First-principles data

r2SCAN+rVV10 gives rhombohedral LiPbBr3 (R-3, rhombohedral) a calculated band gap of 3.49 eV.
HSE06 predicts that K3LuBr6 (C2/c) has a calculated band gap of 5.50 eV.
r2SCAN+U predicts that monoclinic NaNiRuO4 (P2/c, monoclinic) has a calculated band gap of 1.07 eV.
DD-r2SCANH predicts that zircon-type ScPO4 has a calculated band gap of 8.23 eV. Experimentally, it has an optical gap of 7.0 eV (single crystal, excitonic).
r2SCAN+rVV10 gives tetragonal Eu8Bi4H2O (I4/mmm, tetragonal) a calculated band gap of 0.00 eV.
r²SCAN predicts that tetragonal HoCuSb2 (P4/nmm, tetragonal) (remark: 4f levels left out) has a calculated band gap of 0.00 eV.
r2SCAN+rVV10 gives hexagonal LiBaBi (P-6m2, hexagonal) a calculated band gap of 0.75 eV.
PBE0 predicts that Sc2O2(SO4) (C222) has a calculated band gap of 6.40 eV.
r2SCAN+rVV10 predicts that Li2PbBr4 (P4/mmm) has a calculated band gap of 1.38 eV.
r2SCANh predicts that orthorhombic CoIBr (I2_12_12_1, orthorhombic) has a calculated band gap of 2.99 eV.
HSE06 predicts that tetragonal CsK2AsO4 (I-42m, tetragonal) has a calculated band gap of 5.24 eV.
DD-r2SCANH with spin-orbit coupling gives monoclinic Cs2S2O7 (C2, monoclinic) a calculated band gap of 9.94 eV.
r2SCAN+U predicts that tetragonal MgV2O6 (I4/mmm, tetragonal) (no spin) has a calculated band gap of 3.32 eV.
HSE06 predicts that orthorhombic RbPbCl3 (Pnma, orthorhombic) has a calculated band gap of 4.36 eV.
HSE06 predicts that CaMg3GeN4 (Cm) has a calculated band gap of 2.32 eV.
r²SCAN predicts that orthorhombic LaMoO3 (Pnma, orthorhombic) has a calculated band gap of 1.45 eV.
r²SCAN predicts that trirutile LiTaWO6 has a calculated band gap of 3.33 eV.
HSE06 predicts that hexagonal RbSb4O6I (P6/mmm, hexagonal) has a calculated band gap of 3.38 eV.
HSE06 predicts that HfZrS4 (Imma) has a calculated band gap of 1.22 eV.
r2SCAN+rVV10 predicts that monoclinic C2H4O2SeS (Pc, monoclinic) has a calculated band gap of 3.28 eV.
r²SCAN gives Ho2Ni2Al (Immm) (remark: 4f levels left out) a calculated band gap of 0.00 eV.
r2SCAN+U predicts that monoclinic TbMnWO6 (P2_1, monoclinic) (remark: 4f levels left out) has a calculated band gap of 1.08 eV.
r2SCAN+rVV10 gives delafossite CuAlO2 (R-3m, rhombohedral) a calculated band gap of 2.26 eV.
r²SCAN predicts that Co4SiP3 (Pm) has a calculated band gap of 0.00 eV.